Computed values

Dy-211 (CuDy2BaO5)
functional: r²SCANh
heat of formation: -3.04 eV per atom

wurtzite-stannite MgCu2SiS4
functional: HSE06+D3
unit-cell edge length a: 7.469 angstrom
unit-cell edge length b: 6.358 angstrom
lattice parameter c: 6.120 angstrom
measured: a = 7.563, b = 6.448, c = 6.179 Å (293 K, diffraction, on the paper's own axes)

MgCu2-type Pt2Nd
functional: optB86b-vdW
V/N: 19.4 A^3/atom
measured: volume 18.98 Å³/atom (diffraction)

TiMgLa2O6 in P2_1/c, #14
functional: B3LYP
unit-cell edge length a: 5.584 angstrom
unit-cell edge length b: 5.659 angstrom
lattice parameter c: 9.691 angstrom
lattice parameter β: 125.12 deg
measured: a = 5.564 Å (powder XRD, on the paper's own axes)

AgZr2 in I4/mmm, #139
functional: HSE06+D3
heat of formation: -0.11 eV per atom

B2 CsCl
functional: AM05
remark: without LO-TO splitting
ω_max(Γ): 75 cm-1
measured: CsCl (Pm-3m): highest zone-centre phonon 101 cm⁻¹ (film, far-infrared transmission)

tetradymite-type Sb2Te2Se
functional: SCAN
longitudinal sound speed cl: 2.75 km/s
shear wave velocity: 1.62 km/s
Debye temp.: 158 K

bixbyite-type Tm2S3, at the r²SCAN equilibrium geometry
functional: LC-ωPBE
remark: 4f levels left out
calculated Eg: 8.10 eV
measured: Tm2S3 (cubic): band gap 2.43 eV

Zn3As2 in P4_2/nmc, #137, at the r²SCAN equilibrium geometry
functional: r²SCAN0
calculated Eg (direct): 1.48 eV
measured: Zn3As2 (I41/acd): band gap 1.0 eV

NaCl-type CsH
functional: optB86b-vdW
bulk modulus: 11 GPa
measured: bulk modulus 8.1 GPa (Equation of state fit to V(P) over 0-0.8 GPa)

Ti3GeC2 in P6_3/mmc, #194
functional: r²SCAN-L
heat of formation: -0.91 eV per atom

Ba2RbP5O15 in Pc, #7
functional: PBE
heat of formation: -2.46 eV per atom

perovskite TaKO3, at the r²SCAN equilibrium geometry
functional: G0W0 from HSE06
calculated Eg (direct): 4.98 eV
measured: smallest direct gap 4.35 eV (single crystal, spectroscopic ellipsometry)

grossular (Al2Ca3Si3O12)
functional: r2SCAN
unit-cell edge length a: 11.846 angstrom
measured: a = 11.849 Å (273 K, diffraction)

rock-salt KBr in Fm-3m, on the r2SCAN+rVV10 structure
functional: r²SCAN0
calculated Eg (direct): 6.73 eV
measured: band gap 7.4 eV

B1 LiH
functional: PBEsol
remark: without LO-TO splitting
ω_max(Γ): 621 cm-1
measured: highest zone-centre phonon 590.4 cm⁻¹ (zone-centre TO phonon)

LuN in Fm-3m, #225
functional: BEEF-vdW
V/N: 13.7 A^3/atom
measured: volume 13.53 Å³/atom (diffraction)

Au2Ho in I4/mmm, #139
functional: PBEsol
heat of formation: -0.90 eV per atom

KGaSnSe4 in I222
functional: HSE06, corrected for spin-orbit coupling
calculated Eg (direct): 2.84 eV
measured: KGaSnSe4 (γ, cubic, Pa-3): band gap 2.1 eV

Ti5Si3 in P63/mcm
functional: optB86b-vdW
elastic stiffness c33: 275 GPa
elastic stiffness c44: 93.4 GPa
elastic stiffness c66: 85.3 GPa
measured: C33 268 GPa (hexagonal Ti5Si3, 298 K), C44 93 GPa (hexagonal Ti5Si3, 298 K), C66 89.3 GPa (single crystal, rectangular parallelepiped resonance)

Cu3Au-type Au3Pd
functional: PBE
heat of formation: -0.07 eV per atom
measured: Au3Pd (alloy, Fm-3m): formation enthalpy -32 kJ/mol, or -0.082 eV/atom (298 K, direct reaction calorimetry)

alpha-P4S3
functional: MS2
calculated Eg: 3.18 eV

KF in Fm-3m, #225
functional: r2SCAN
calculated Eg: 6.92 eV
measured: band gap 10.8 eV

antifluorite K2Te
functional: r2SCAN
unit-cell edge length a: 8.189 angstrom
measured: a = 8.152 Å (antifluorite)

Ti2SrBaO6 in Fm-3m, #225
functional: r²SCAN0
calculated Eg (direct): 4.38 eV
measured: Ti2SrBaO6 (alloy, Pm-3m): smallest direct gap 3.96 eV (film, optical transmittance)

tetragonal LuLiF4
functional: BLYP
heat of formation: -3.84 eV per atom

monoclinic Cu2GeS3 in Cc
functional: vdW-DF3-opt2
unit-cell edge length a: 6.444 angstrom
unit-cell edge length b: 11.244 angstrom
lattice parameter c: 6.482 angstrom
lattice parameter β: 109.07 deg
measured: a = 6.44, b = 11.32, c = 6.43 Å (on the paper's own axes)

C15 Al2Ca in Fd-3m, #227
functional: revTPSS
unit-cell edge length a: 7.955 angstrom
measured: a = 8.04 Å (C15 (Cu2Mg type), diffraction)

CuAu-I-type PtMn
functional: r²SCAN+rVV10
remark: in its own antiferromagnetic order
magnetic moment: 0.00 μB per atom

BiCuOSe in P4/nmm
functional: LAK
longitudinal sound speed cl: 3.53 km/s
shear wave velocity: 1.70 km/s
Debye temp.: 209 K
measured: longitudinal speed of sound 3.29 km/s (polycrystal, 295 K, ultrasonic pulse-echo), transverse speed of sound 1900 m/s, Debye temperature 243 K (from elastic constants)

In4Se3 in Pnnm, #58
functional: r2SCAN
heat of formation: -0.57 eV per atom

filled skutterudite CeFe4P12 in Im-3
functional: rev-vdW-DF2
unit-cell edge length a: 7.775 angstrom
measured: a = 7.792 Å (filled skutterudite, X-ray diffraction)